First-principles data

1. Cr2Pt9Zn (P4/mmm): r2SCAN incompressibility 237 GPa
2. Sc4InAl (P-6m2, no. 187): r2SCAN incompressibility 72 GPa
3. Fe2SbSe3 (Pm, no. 6): r2SCAN incompressibility 51 GPa
4. C2H5Cl3O (Pca21): r²SCAN+rVV10 incompressibility 9 GPa
5. CaLaAsSe (R3m): r²SCAN+rVV10 incompressibility 58 GPa
6. Fe2AlB2 (P4/mbm, no. 127): r2SCAN incompressibility 256 GPa; vs measured: Fe2AlB2 (Cmmm): bulk modulus = 162.4 GPa (298 K, mechanical resonance)
7. Zr2SnN (P63/mmc, no. 194): r2SCAN incompressibility 148 GPa
8. Pt2PdIn (P4/mmm, no. 123): r2SCAN incompressibility 198 GPa
9. Y3Ag2Zn (P4/mmm, no. 123): r2SCAN incompressibility 70 GPa
10. Fe2Sb3Te (Pm): r2SCAN incompressibility 68 GPa
11. Cs2Pa3PuO12 (R-3m): r2SCAN incompressibility 70 GPa
12. C3H4LiN7O (P-1): r²SCAN+rVV10 incompressibility 33 GPa
13. Ti3Ta3Pt2 (Pmm2, no. 25): r2SCAN incompressibility 207 GPa
14. Ti3C2 (C2/m, no. 12): r2SCAN incompressibility 183 GPa
15. rhombohedral tungsten disulfide: r²SCAN+rVV10 incompressibility 60 GPa; vs measured: WS2 (P63/mmc): bulk modulus = 61 GPa
16. PtTi4S8 (C2/m, no. 12): r2SCAN incompressibility 74 GPa
17. La8AuZn2 (C2/m, no. 12): r2SCAN incompressibility 37 GPa
18. ScHf4N5 (I4/m, no. 87): r2SCAN incompressibility 270 GPa
19. Mn5Fe2 (C2/c, no. 15): r2SCAN incompressibility 92 GPa
20. BaAg2AuZn (Imm2, no. 44): r2SCAN incompressibility 56 GPa
21. Hf2Co2Cu (Immm, no. 71): r2SCAN incompressibility 162 GPa
22. HfZr2 (P-62m, no. 189): r2SCAN incompressibility 100 GPa
23. Ti2Ni2Rh2GaAl (P-4m2): r2SCAN incompressibility 196 GPa
24. LaMg4Ag2 (P42/mnm): r2SCAN incompressibility 52 GPa